First-principles data

Calculations on TaO [R-3m] with GGA-PBEsol yield an atomic volume of 10.8 Å³ per atom. Experimentally, TaO (Fm-3m) has a volume of 10.81 Å³/atom (diffraction). With r2SCAN meta-GGA, we obtain for LaIr2GeSi [I4mm] an atomic volume of 18.2 Å³ per atom. With optB88-vdW, we obtain for LaRhP [I41md] (uniaxially strained by -0.8% along [110]) an atomic volume of 21.0 Å³ per atom. Calculations on ordered Sc0.25Ga0.25Al0.5N [P-42m] (uniaxially strained by -4.5% along [001]) with MACE-MPA-0 (machine-learned potential) yield an atomic volume of 11.7 Å³ per atom. With r2SCAN meta-GGA, we obtain for TaCo3S4 [P-43m] (remark: not the ground state; doubtful: the cells may be in different spin or electronic states, so their differences needn't come from the stated change) an atomic volume of 19.3 Å³ per atom. Calculations on LiAgB2Se4 [I-4] with GGA-PBEsol yield an atomic volume of 18.0 Å³ per atom. With TM, we obtain for ScPt2Ga [P4/mmm] an atomic volume of 16.1 Å³ per atom. Calculations on Ir3Sn2Pb [R32] with r2SCAN meta-GGA yield an atomic volume of 20.0 Å³ per atom. With PET-MAD-S 1.6+D3(BJ) (machine-learned potential), we obtain for BSi2As [I-42d] ((001) plane strained biaxially by +0.75%) an atomic volume of 16.1 Å³ per atom. With r2SCAN+D3(BJ)-ATM, we obtain for NbTe2Br2 [P-1] an atomic volume of 29.8 Å³ per atom. With r2SCAN meta-GGA, we obtain for LaRh2Zn3 [P6/mmm] an atomic volume of 17.4 Å³ per atom. Calculations on MgSc2Se4 [I-42m] with GGA-PBEsol yield an atomic volume of 28.3 Å³ per atom. With DFT-LDA, we obtain for Sc2Se3 [R-3c] an atomic volume of 22.8 Å³ per atom. With GGA-PBEsol, we obtain for BaAgGe [P-6m2] an atomic volume of 27.7 Å³ per atom. Calculations on BaAgN2 [P4/mmm] with WC yield an atomic volume of 17.2 Å³ per atom. Calculations on Tl2HSeBr [P21/m] with r2SCAN meta-GGA yield an atomic volume of 28.4 Å³ per atom. With BEEF-vdW, we obtain for Ti2PS2 [C2/m] an atomic volume of 18.7 Å³ per atom. Calculations on RaPbSe2 [R-3m] with r2SCAN meta-GGA yield an atomic volume of 34.6 Å³ per atom. Calculations on InAlSe3 [R3c] with DFT-LDA yield an atomic volume of 22.1 Å³ per atom. Calculations on Hf2TiAg [P4/mmm] with PET-MAD-S 1.6 (machine-learned potential) yield an atomic volume of 19.7 Å³ per atom. Calculations on W3Fe5 [P4/mmm] (P = 4.5 GPa) with HSE06 hybrid DFT yield an atomic volume of 13.2 Å³ per atom. Calculations on Sr4GeS5 [I4] (P = 4 GPa) with PET-OMat-S (machine-learned potential) yield an atomic volume of 25.0 Å³ per atom. With DFT-LDA, we obtain for CsKRb2Mg4Sb4 [I4mm] an atomic volume of 31.9 Å³ per atom. Calculations on ordered AlP0.75Sb0.25 [Pmm2] with HISS+SOC yield an atomic volume of 22.2 Å³ per atom.